Compound; Space group; System; experiment; Theory; Remark; Result
monoclinic Cu3Ni2; C2/m; -; -; PBEsol; -; room-temperature resistivity 3 μΩ·cm
χ-Co3W; -; under biaxial strain of -3% in the (0001) plane; unstrained Co3W (P63/mmc): volume 11.69 Å³/atom (diffraction); r2SCAN; -; cell volume per atom 11 Å³/atom
LiAlGe; F-43m; -; -; AM05; -; density of states N(E) averaged over approximately EF ± 0.2 eV 0.030 states/eV per atom
orthorhombic Al3CuNiRh; Amm2; -; -; HSE06; -; calculated VBM–CBM gap 0.0 eV
cubic IrNaAgKH6; F-43m; -; -; r2SCAN; -; effective mass of electrons 0.53 mₑ
rhombohedral RbCO3; R-3c; (11-20)-plane biaxial strain: -3.6%, cell clamped out of plane; -; r2SCAN; -; "mean distance to the closest neighbouring atom 1.574 angstrom; minimum distance from Rb to its nearest neighbors 2.805 angstrom; distance from Rb to its farthest first-shell neighbor 2.838 angstrom"
BaCa; Fd-3m; on the lattice of BaSr; -; PBEsol; -; "density of states N(E) averaged over approximately EF ± 0.2 eV 1.496 states/eV per atom; orientationally averaged unscreened plasma frequency 1.769 eV; direction-averaged ρλ 44.88 10⁻¹⁶ Ω m²"
InGaAl2Sb4; P-42m; -; -; LDA; doubtful: the gap is so narrow that the bands may be inverted; directional harmonic mean hole mass ⟨1/mh*⟩⁻¹ 0.069 mₑ
Hg2Zn2Se3Te; Pm; on the lattice of Cd2Zn2Se3Te; -; mBJ; -; calculated VBM–CBM gap 0.9 eV
orthorhombic GaIn4BSb6; C222; -; -; PET-OMat-S (machine-learned potential); -; E_form 0.1 eV per atom
orthorhombic ordered Ta0.5Nb0.5Mo4; Cmmm; -; -; r2SCAN; without LO-TO splitting; highest phonon wavenumber at q = 0 (without LO–TO splitting) 270 1/cm
tetragonal SnMnTl2Te4; I-42m; -; volume 31.72 Å³/atom (175 K, diffraction); PBEsol; -; cell volume per atom 30 Å³/atom
Sn3CSi2; Imm2; -; -; HSE06; -; density of states N(E) averaged over approximately EF ± 0.2 eV 0.223 states/eV per atom
rhombohedral CrSiTe3; R-3; uniaxially strained by +2.4% along [1-100], zero transverse strain; unstrained CrSiTe3 (layered rhombohedral, R-3): ordered moment 2.86 μB (single crystal, for Cr, 2 K, dc magnetization); rVV10; -; "maximum local spin moment 3.142 Bohr magnetons; E_strained − E_unstrained 4.621 meV per atom; tension-positive uniaxial stress 2.121 GPa"
rhombohedral CsIO3; R3m; -; -; r2SCAN; without LO-TO splitting; highest phonon wavenumber at q = 0 (without LO–TO splitting) 768 1/cm
orthorhombic La4TeSe3Cl4; Fmm2; -; -; rVV10; doubtful; directional harmonic mean hole mass ⟨1/mh*⟩⁻¹ 0.662 mₑ